Computed values

CaMn7O12 in Im-3 by r2SCAN+U → volume 10.1 Å³/atom; vs measured: CaMn7O12 (R-3): volume = 10.01 Å³/atom (250 K, diffraction)
MgRh3Sr3(001) surface in Cmcm, orthorhombic, outermost layer a half layer of SrRh, subsurface Sr by r2SCAN → work function 2.87 eV
gold monosulfide (AuS) in C2/m, monoclinic by r2SCAN+rVV10 → layer electron affinity 4.78 eV, layer thickness between outermost nuclei 2.43 Å, layer spacing in the crystal 3.97 Å, shortest contact between layers 3.46 Å
orthorhombic Sb2Se3 in Pnma, F on Se's site, site 4c at 0.37 0.25 0.55 by r2SCAN+rVV10 with HSE06 band edges (remark: further charges may be stable) → transition level above valence band (+1/-1) 1.01 eV, transition level below conduction band (+1/-1) 0.40 eV
Bi2DyIO4 in P4/mmm, tetragonal, bismuth vacancy defect by r2SCAN with HSE06 band edges (remark: further charges may be stable) → emission width at 300 K (electron capture at charge -2) 0.57 eV
MgO2Sr in Pnma, orthorhombic by r2SCAN → formation energy -2.87 eV/atom
BeHgS2 in Pna21, orthorhombic, interstitial hydrogen by r2SCAN with HSE06 band edges (remark: further charges may be stable) → transition level above valence band (+1/-1) 2.19 eV, transition level below conduction band (+1/-1) 0.38 eV
rutile titanium(IV) oxide in P42/mnm, tetragonal, complex of an oxygen vacancy defect and fluorine substituting for oxygen by HSE06 (remark: sensitive to the host's soft mode; F_O–v_O(+3) may not be converged) → binding energy (positive if they attract) (F_O(+1) + v_O(+2) → F_O–v_O(+3)) 0.04 eV
discandium trisulfide (Sc2S3) in P-1, triclinic, fluorine substituting for sulfur, Wyckoff site 2i, x = 0.35, y = 0.22, z = 0.38 by HSE06 → transition level above valence band (+1/0) 2.19 eV, transition level below conduction band (+1/0) 0.04 eV
BaCrP2O7 in P-1, (001) surface, ending in BaO over PO2, from the bulk band edges by r2SCAN+U → ionization energy 4.14 eV
CaHfTi2O7 in P-1, Nb on Ti's site, site 2i at 0.13 0.88 0.25 by r2SCAN with HSE06 band edges → zero phonon line (hole capture at charge 0) 3.87 eV, relaxation energy (hole capture at charge 0) 0.73 eV, mean phonon energy (hole capture at charge 0) 82 meV, lower bound on the Huang Rhys factor (hole capture at charge 0) 8.8, classical barrier to nonradiative capture (hole capture at charge 0) 3.40 eV, emission peak if radiative (hole capture at charge 0) 3.14 eV
Ni0.25Zn0.75TiO3 in R-3, rhombohedral, disordered solid solution by r2SCAN+U → mean nearest neighbour distances (Ni–O) 2.09 Å, mean nearest neighbour distances (Zn–O) 2.12 Å